Computed values

Task: estimate the rigid-ion Morse (force field) result for Li₂BaTiO₄ (lithium barium titanium oxide) (space group I4̄2m, no. 121).
Answer: cell volume per atom 13.4 Å^3/atom

As measured, LaAuSb (P63/mmc) has a volume of 26.13 Å³/atom (295 K, diffraction).
Task: estimate the HSE result for LaAuSb (lanthanum gold antimonide) (space group P3m1, no. 156).
Answer: cell volume per atom 26.9 Å^3/atom

Task: estimate the PET-OMAD-S (machine-learned potential) result for CaLiAs (calcium lithium arsenide) (space group I4/mmm, no. 139).
Answer: cell volume per atom 21.1 Å^3/atom

Task: estimate the rSCAN result for LiAgTa2O6 (space group R3).
Answer: cell volume per atom 11.5 Å^3/atom

Q: What does r²SCAN+D3(BJ) give for HfTi₂S₆ (hafnium titanium sulfide) (space group P3̄1m, no. 162) ((0001) biaxial strain, ε = -1%)?
A: The cell volume per atom is 19.9 Å^3/atom.

Task: estimate the N12 result for BaPbW₂O₈ (barium lead tungsten oxide) (space group I4̄m2, no. 119).
Answer: cell volume per atom 18.2 Å^3/atom

Task: estimate the r²SCAN result for HfTi₂N₂ (hafnium titanium nitride) (space group Immm, no. 71) (pressure: 7.5 GPa).
Answer: cell volume per atom 11.9 Å^3/atom

Task: estimate the GGA-PBEsol result for intermetallic Sr₂RhAg (space group P4/mmm, no. 123).
Answer: cell volume per atom 25.1 Å^3/atom

In the lab, HO (P41212) shows a volume of 8.24 Å³/atom (diffraction).
Task: estimate the rVV10 result for solid hydrogen peroxide (HO) (space group P41212).
Answer: cell volume per atom 7.6 Å^3/atom

Task: estimate the r²SCAN+rVV10 result for W₄SeTe₇ (space group Cm, no. 8) (uniaxial strain ε = -0.8% along [001]).
Answer: cell volume per atom 25.0 Å^3/atom

Q: What does HSE06+D3(BJ) give for Hf₃Se₄Te₂ (space group P3̄m1, no. 164)?
A: The cell volume per atom is 25.2 Å^3/atom.

When unstrained MgSiO3 (Pbca) is measured, the volume is 10.42 Å³/atom (diffraction).
Task: estimate the r²SCAN result for magnesium metasilicate (MgSiO₃) (space group C2/m, no. 12) ((001) biaxial strain, ε = +2.4%).
Answer: cell volume per atom 10.3 Å^3/atom

Measurements on WSe2 (P63/mmc) find a volume of 20.26 Å³/atom (diffraction).
Task: estimate the vdW-DF result for 2H-tungsten diselenide.
Answer: cell volume per atom 23.3 Å^3/atom

Task: estimate the HSE result for PtCdAgZn (space group P4mm) (remark: doubtful: it relaxed to a cell whose proportions differ from the given one's by over 8%).
Answer: cell volume per atom 17.1 Å^3/atom

Measurements on LaNiGa (P21/c) find a volume of 20.64 Å³/atom (diffraction).
Q: What does optB86b-vdW give for intermetallic LaNiGa (space group P6̄m2, no. 187)?
A: The cell volume per atom is 21.0 Å^3/atom.

Task: estimate the GGA-PBEsol result for intermetallic ZrAuZnSn (space group Pmmm, no. 47).
Answer: cell volume per atom 18.5 Å^3/atom